Calculations on rock-salt InSe (Fm-3m) with PBE+D3(BJ) yield a bulk modulus B0 of 56 GPa. In experiments on it, the bulk modulus is 51.2 GPa (rock-salt, high-pressure phase, extrapolated to zero pressure, powder XRD). With PET-OMat-S (machine-learned potential), we obtain for AlAsGaN (P3m1) (+3% uniaxial strain parallel to [1-100]) a cell volume per atom of 17 Å^3/atom. Calculations on SnSi2O6 (C222) (+3% biaxial strain in the (100) plane, other dimensions held) with PW91 yield a calculated energy gap of 2.7 eV. Calculations on ZnTe (F-43m) with PBE yield a Poisson's ratio (Voigt–Reuss–Hill average) of 0.279, a speed of sound (longitudinal, polycrystalline) of 3.692 km s⁻¹, a shear sound speed (polycrystalline) of 2.044 km s⁻¹ and a Debye temperature ΘD from the average sound velocity of 219.9 K. Experiment gives it a Poisson's ratio of 0.3 (isotropic average of measured elastic constants), a longitudinal speed of sound of 3.8 km/s (298 K) and a Debye temperature of 225 K (from low-temperature elastic constants, on a single crystal). Calculations on AsCl2Sr2Tl (P-6m2) with revPBE (remark: without LO-TO splitting) yield a highest Γ-point phonon frequency of 187 1/cm. Calculations on Mo2NbTi (Fm-3m) with PET-MAD-S 1.6 (machine-learned potential) yield a cell volume per atom of 16 Å^3/atom. With LDA, we obtain for HfSi2O6 (C222) a cell volume per atom of 17 Å^3/atom. With MS2, we obtain for CuMn4NiO8 (F-43m) a calculated energy gap of 0.0 eV. With MACE-MPA-0 (machine-learned potential), we obtain for AlInSb2 (R3m) a cell volume per atom of 33 Å^3/atom. Calculations on C2GeTi (P63mc) with PET-MAD-S 1.6 (machine-learned potential) yield a lowest zone-center optical phonon frequency (negative if imaginary) of 94.32 1/cm. Calculations on C3Ge2PbSi4 (R3m) (pressurized to 6 GPa) with rev-vdW-DF2 yield a cell volume per atom of 14 Å^3/atom. Calculations on 4H-SZn (P63mc) (P63mc (form 1) before relaxation) with PBEsol yield a single-crystal elastic constant C33 of 170.4 GPa, a single-crystal elastic constant C44 of 30.96 GPa and an energy relative to wurtzite of -0.11 meV atom⁻¹. Calculations on 1T-Se2Sn (P-3m1) with PET-OMAD-S+D3(BJ) (machine-learned potential) yield a single-crystal elastic constant C44 of 15.42 GPa and a Poisson's ratio (Voigt–Reuss–Hill average) of 0.320. With LDA, we obtain for Zr2CO (Fd-3m) a formation energy per atom of -2.1 eV per atom. With PBE+U, we obtain for HgNi2O8P2 (Fddd) a cell length a of 6.849 Å, a unit-cell edge length b of 12.01 Å and a c lattice constant of 15.63 Å. Calculations on Al3AsSb2 (I-4m2) with LDA yield a formation energy per atom of -0.2 eV per atom. With r2SCAN+rVV10, we obtain for Cl (Cmce) (pressurized to 2 GPa) a calculated energy gap of 0.0 eV. Calculations on inverse Heusler Mn2RuSi with PBE (remark: doubtful) yield an electronic density of states near the Fermi level (within about 0.2 eV) of 0.335 states/eV per atom, a Fermi-surface average of vF of 2.320 10⁵ m/s, a spin polarization around the Fermi energy of 89.64 % and a largest local magnetic moment (spin contribution) of 2.644 μ_B. With SevenNet-l3i5 (machine-learned potential), we obtain for N2VW (P4/mmm) a lowest zone-center optical phonon frequency (negative if imaginary) of -288.9 1/cm. With r2SCAN, we obtain for Heusler GaLiPd2 a cell volume per atom of 14 Å^3/atom. With PBEsol, we obtain for MnTe (Cmcm) (-1% uniaxial strain parallel to [010]) (remark: doubtful: the cell may not be fully relaxed) an electronic density of states near the Fermi level (within about 0.4 eV) of 0.713 states/eV per atom, a largest local magnetic moment (spin contribution) of 3.412 μ_B and a stress along the uniaxial loading direction (positive for tension) of -0.711 GPa. In experiments on unstrained MnTe (NiAs type, P63/mmc), the ordered moment is 5 μB (for Mn). With PBEsol, we obtain for AlB2GaN4 (P3m1) (+0.75% (0001) biaxial strain) a strain perpendicular to the (0001) plane of -0.213 %. Calculations on BRe3 (Cmcm) (pressurized to 3 GPa) with PBEsol yield an electronic density of states near the Fermi level (within about 0.2 eV) of 0.551 states/eV per atom. With vdW-DF-cx, we obtain for PbHgTe2 (R-3m) (at 2 GPa) a cell volume per atom of 30 Å^3/atom.